DFT results

When SnGe in C2/m (+1.5% (001) biaxial strain) is calculated with PET-OMAD-S (machine-learned potential), the energy difference ΔE with respect to the unstrained lattice is 3.132 meV/atom and the avg. in-plane stress (+ = tension) is 1.450 GPa.
When Ge2SiN4 in P21/m is calculated with HSE06@PBE, the theoretical smallest direct gap is 4.309 eV.
When TiZr2HfO8 in Cmm2 (-3% (001) biaxial strain) is calculated with DFT (r2SCAN), the hole conductivity effective mass (directional harmonic mean) is 1.924 m₀, the energy difference ΔE with respect to the unstrained lattice is 27.53 meV/atom and the avg. in-plane stress (+ = tension) is -12.11 GPa.
We ran SevenNet-0 (machine-learned potential) on IrO2 in P42/mnm and found that its Voigt–Reuss–Hill shear modulus is 65.95 GPa, its Young's modulus E in the Hill approximation is 182.2 GPa, its elastic stiffness constant C11 is 266.9 GPa, its elastic stiffness constant C12 is 217.2 GPa, its elastic stiffness constant C13 is 247.0 GPa and its elastic stiffness constant C33 is 472.4 GPa.
When Ag4SbAs in P4mm (ε_[100] = -1.5%, uniaxial) is calculated with DFT (PBE), the average DOS within approximately ±0.2 eV of the Fermi level is 0.422 states/eV per atom, the energy difference ΔE with respect to the unstrained lattice is 0.414 meV/atom and the σ_uniaxial (tensile > 0) is -0.446 GPa.
We ran DFT (PBEsol) on Si2As2O in Cmc2_1 (-1.5% (100) biaxial strain) and found that its electron effective mass is 0.36 m₀.
We ran DFT (PBEsol) on InBSb2 in P-4m2 (remark: doubtful) and found that its average DOS within approximately ±0.2 eV of the Fermi level is 0.126 states/eV per atom.
When cuprite Cu2O (ε_[111] = +3%, uniaxial) is calculated with PET-OMat-S (machine-learned potential) (remark: without LO-TO splitting), the ω_max(Γ) is 640 cm⁻¹. Experimentally, unstrained Cu2O (cuprite, Pn-3m) has a highest zone-centre phonon of 605 cm⁻¹ (single crystal, infrared reflectance with Kramers-Kronig transformation).